## YScIn$_{2}$N$_{4}$ (No. 6), -1.5% biaxial strain in the (001) plane
r²SCAN results
a-axis lattice constant: 5.645 angstrom
unit-cell edge length b: 3.289 angstrom
unit-cell parameter c: 11.00 angstrom
ρ$_{calc}$: 6.915 g/cm3
average distance from each atom to its closest neighbor: 2.300 angstrom
minimum distance from In to its nearest neighbors: 2.281 angstrom

## SnSiWO6 (R3), +0.5% uniaxial strain along [0001]
GGA-PBE results
a-axis lattice constant: 5.474 angstrom
unit-cell parameter c: 13.91 angstrom
ρ$_{calc}$: 5.887 g/cm3
average distance from each atom to its closest neighbor: 1.858 angstrom
minimum distance from O to its nearest neighbors: 1.804 angstrom
longest center-to-vertex distance in the O coordination polyhedron: 1.871 angstrom

## half-Heusler MgCuBi
GGA-PBEsol results
a-axis lattice constant: 6.337 angstrom
ρ$_{calc}$: 7.749 g/cm3
average distance from each atom to its closest neighbor: 2.744 angstrom
expt.: a = 6.26 Å

## AlB2N3 (P63/mmc)
rev-vdW-DF2 results
a-axis lattice constant: 2.768 angstrom
unit-cell parameter c: 20.41 angstrom
ρ$_{calc}$: 2.222 g/cm3
average distance from each atom to its closest neighbor: 1.598 angstrom

## Ti2InN (P63/mmc)
GGA-PBEsol results
a-axis lattice constant: 3.054 angstrom
unit-cell parameter c: 13.89 angstrom
ρ$_{calc}$: 6.645 g/cm3
average distance from each atom to its closest neighbor: 2.298 angstrom
minimum distance from N to its nearest neighbors: 2.079 angstrom
longest center-to-vertex distance in the N coordination polyhedron: 2.079 angstrom
expt.: a = 3.074, c = 13.975 Å (powder XRD), density 6.54 g/cm³ (theoretical density from lattice parameters)

## Sn$_{3}$Si$_{3}$C$_{4}$Ge$_{2}$ (No. 156), -1% uniaxial strain along [1-100]
rev-vdW-DF2 results
a-axis lattice constant: 3.332 angstrom
unit-cell parameter c: 20.76 angstrom
ρ$_{calc}$: 5.238 g/cm3
average distance from each atom to its closest neighbor: 2.080 angstrom
minimum distance from C to its nearest neighbors: 1.791 angstrom
longest center-to-vertex distance in the C coordination polyhedron: 2.094 angstrom

## La$_{2}$RuAlO$_{6}$ (No. 87), -2.4% uniaxial strain along [001]
GGA-PBE results
a-axis lattice constant: 5.535 angstrom
unit-cell parameter c: 7.692 angstrom
ρ$_{calc}$: 7.072 g/cm3
average distance from each atom to its closest neighbor: 2.020 angstrom
minimum distance from La to its nearest neighbors: 2.476 angstrom
longest center-to-vertex distance in the La coordination polyhedron: 2.769 angstrom

## ZrTiO$_{4}$ (No. 119), +1% biaxial strain in the (001) plane
LDA results
a-axis lattice constant: 3.899 angstrom
unit-cell parameter c: 9.940 angstrom
ρ$_{calc}$: 4.464 g/cm3
average distance from each atom to its closest neighbor: 1.968 angstrom
minimum distance from Ti to its nearest neighbors: 1.942 angstrom
longest center-to-vertex distance in the Ti coordination polyhedron: 1.979 angstrom
expt.: unstrained ZrTiO4 (orthorhombic, Pbcn): density 5.15 g/cm³ (theoretical density from unit cell)

## In$_{2}$Ga$_{3}$Al$_{3}$N$_{8}$ (No. 6)
GGA-PBE results
a-axis lattice constant: 5.658 angstrom
unit-cell edge length b: 3.266 angstrom
unit-cell parameter c: 10.69 angstrom
ρ$_{calc}$: 5.310 g/cm3
average distance from each atom to its closest neighbor: 1.947 angstrom
lattice parameter β (conventional cell): 90.04 °

## 2H-AgCoO$_{2}$ (No. 194), +0.75% biaxial strain in the (0001) plane
GGA-PBEsol results
a-axis lattice constant: 2.864 angstrom
unit-cell parameter c: 12.19 angstrom
ρ$_{calc}$: 7.627 g/cm3
average distance from each atom to its closest neighbor: 1.953 angstrom
minimum distance from Co to its nearest neighbors: 1.901 angstrom
longest center-to-vertex distance in the Co coordination polyhedron: 1.901 angstrom

## PbSiSb$_{2}$ (No. 160), at 4 GPa
rev-vdW-DF2 results
a-axis lattice constant: 3.649 angstrom
unit-cell parameter c: 29.11 angstrom
ρ$_{calc}$: 7.105 g/cm3
average distance from each atom to its closest neighbor: 2.675 angstrom
minimum distance from Pb to its nearest neighbors: 3.083 angstrom
longest center-to-vertex distance in the Pb coordination polyhedron: 3.394 angstrom

## 4H-Ag (No. 194)
r²SCAN results
a-axis lattice constant: 2.906 angstrom
unit-cell parameter c: 9.484 angstrom
ρ$_{calc}$: 10.33 g/cm3
average distance from each atom to its closest neighbor: 2.905 angstrom
minimum distance from Ag to its nearest neighbors: 2.905 angstrom
longest center-to-vertex distance in the Ag coordination polyhedron: 2.906 angstrom
expt.: a = 2.886, c = 10 Å (diffraction); Ag (phase not stated): density 10.5 g/cm³ (293 K, cubic)